1. AlB2-type HfB2 (space group P6/mmm): PBEsol (remark: doubtful) ρ(300 K) 4.7 micro-ohm cm; vs measured: resistivity 9 μΩ cm (hexagonal)
2. Zr$_{3}$Sc (space group Pm$\bar{3}$m): PBEsol ρ(300 K) 48.0 micro-ohm cm
3. B2 ruthenium monoaluminide, shear strain of +4.5% between the [110] and [001] directions: r²SCAN ρ(300 K) 7.2 micro-ohm cm; vs measured: unstrained RuAl (Pm-3m): resistivity 14.3 μΩ cm (polycrystal, 300 K, van der Pauw)
4. hcp metallic lithium (space group P6$_{3}$/mmc): PBEsol ρ(300 K) 10.1 micro-ohm cm; vs measured: Li (Im-3m): resistivity 9.26 μΩ cm (given as conductivity)
5. Hf$_{2}$Ge (space group I4/mcm), +2.4% biaxial strain parallel to (001): PBEsol (remark: doubtful) ρ(300 K) 28.8 micro-ohm cm; vs measured: unstrained Hf2Ge (I4/mcm): resistivity 40 μΩ cm (polycrystal, 293 K, four-probe)
6. Hf$_{2}$Al (space group I4/mcm): PBEsol ρ(300 K) 51.9 micro-ohm cm
7. W$_{2}$NiB$_{2}$ (space group Immm): PBEsol ρ(300 K) 24.1 micro-ohm cm
8. α-ditantalum carbide, at 6 gigapascals: PBEsol ρ(300 K) 13.7 micro-ohm cm; vs measured: Ta2C (P-3m1) at ambient pressure: resistivity 49 μΩ cm (293 K)